PET-OMat-S (machine-learned potential) run on Zr3TiO6Te2 (#6) finished: volume = 17.1 Å³ per atom
HSE03 run on LaLuO3 (P3m1), on the lattice of LaScO3 finished: calculated smallest direct gap = 5.710 eV [experimental value: LaLuO3 (Pnma): optical gap 5.6 eV (at an unstated temperature, on a single crystal)]
DFT-r2SCAN run on InSe (indium monoselenide), 2D sheet finished: mean in-plane Young's modulus of the sheet = 53.10 N/m
RPBE run on CdHg4S5 (I-4m2) finished: calculated band gap = 0.00 eV